First-principles data

α-gallium(III) arsenate in P3₁21 | hybrid DFT (HSE06) | ΔE_f -1.58 eV/atom; vs expt.: formation enthalpy = -240.6 kcal/mol (298 K)
NaAlSiO4 in P213, (111) surface | r²SCAN+rVV10 (remark: may be polar) | E_surf 1.53 J/m^2
La2 Mg1 O6 Zr1 in P2₁/c | hybrid DFT (HSE06) | calculated energy gap 5.98 eV
GdVO4 in I41/amd, (100) surface | r²SCAN+U | E_surf 0.62 J/m^2
chalcopyrite AgAlS2 in I-42d | r²SCAN+rVV10 | bulk modulus B 73 GPa
Zn5 Zr3 in Cmcm | r²SCAN+rVV10 | mean atomic volume 17.2 Å³ per atom
lithium silicofluoride (Li₂SiF₆) in P321, (112̄0) face | r²SCAN+rVV10 | χ (semilocal DFT) -0.39 eV | ionization potential (semilocal DFT) 9.23 eV
Eu4 In2 N1(001) in I4₁/amd | DFT (r2SCAN) | E_surf 0.68 J/m^2
Er1 Pt1 Si1(301) in Pnma | DFT (r2SCAN) | E_surf 1.67 J/m^2
Zr3ZnN in Cmcm, (010) surface, slab: large | DFT (r2SCAN) | ΔE_H* (r2SCAN) -0.79 eV
Ge3 Sc4 in I4̄3d | r²SCAN+rVV10 | net magnetic moment μ 0.00 μ_B/atom
M′-type samarium orthotantalate(010) | the study of adsorption in HSE06 (starting from r²SCAN's structures) | HSE06 adsorption energy of OH 2.05 eV
As3 Mg2 P1 Si2(111̄) in C2 | r²SCAN+rVV10 | χ (semilocal DFT) 3.96 eV | ionization potential (semilocal DFT) 5.41 eV
Al2GeTe in I-42d, Zn on Al's site | a hydrogen-like model (on r²SCAN+rVV10's band mass) (remark: a hydrogen-like estimate) | acceptor CTL w.r.t. VBM 0.04 eV | energy separation between the deepest defect level and the nearest band edge 0.04 eV
Al1 F6 Sc1 in Fm3̄m | DFT (r2SCAN) | net magnetic moment μ 0.00 μ_B/atom
La3AlC3 in Pnma | r²SCAN+D4 | ΔE_f -0.20 eV/atom
Y4BiS2 in Cmcm | r²SCAN+rVV10 | net magnetic moment μ 0.00 μ_B/atom
Mn1 Pd2 Sn1 in Fm3̄m | DFT (r2SCAN) | mean atomic volume 16.3 Å³ per atom; vs expt.: volume = 16.25 Å³/atom (diffraction)
As2 Se2 Te1(401̄) in C2/m | DFT (r2SCAN) | E_surf 0.11 J/m^2
Al1 Fe1 Pa1 in P6̄2m | DFT (r2SCAN) | calculated energy gap 0.00 eV
Li5SbO5 in C2/m | r²SCAN+rVV10 | mean atomic volume 9.6 Å³ per atom; vs expt.: volume = 9.64 Å³/atom (diffraction)
Ag3 Au1 La1(100) in P2₁/m | DFT (r2SCAN) | E_surf 0.86 J/m^2
Hf3 N1 Tl1 in Pm3̄m | DFT (r2SCAN) | net magnetic moment μ 0.00 μ_B/atom
cubic germanium(II) telluride(100) in Fm3̄m | r²SCAN+rVV10 | E_surf 0.36 J/m^2
Be8 Cd8 O15 S1 in C2 | r²SCANh | calculated E_g^SOC 2.31 eV | crystal density 6.03 g/cm^3 | energy relative to competing phases 180 meV atom⁻¹
Ruddlesden–Popper SrNd₂Al₂O₇ | hybrid DFT (HSE06) (remark: 4f moments left out) | net magnetic moment μ 0.00 μ_B/atom
Al6 Nb1 Ti1 in P4/mmm | DFT (r2SCAN) | ΔE_f -0.45 eV/atom
Co4 Fe3 Ge2 in P3̄m1, dilute Bi impurity | DFT (r2SCAN) | ΔH_sol(Bi) 2.77 eV | solution enthalpy ΔH_sol of Bi at the solid solubility limit 2.77 eV | Bi solute misfit volume ΔV 11.4 Å³
Cu3 Ni4 O12 Zr1 in Im3̄ | DFT (r2SCAN) | bulk modulus B 237 GPa
NaSr15Co8Nb8O48 in F-43m | r²SCAN+U | crystal density 5.90 g/cm^3 | energy relative to competing phases 16 meV atom⁻¹ | electronic density of states at the Fermi level N(E_F) 0.29 per eV per atom
CsCl-type lanthanum monoantimonide, treated as non-magnetic | DFT (r2SCAN) | mean atomic volume 31.3 Å³ per atom; vs expt.: LaSb (Fm-3m): volume = 33.93 Å³/atom (diffraction)
Bi8 Mo1 Ni8 Y7 in F4̄3m | DFT (r2SCAN) | mean atomic volume 22.0 Å³ per atom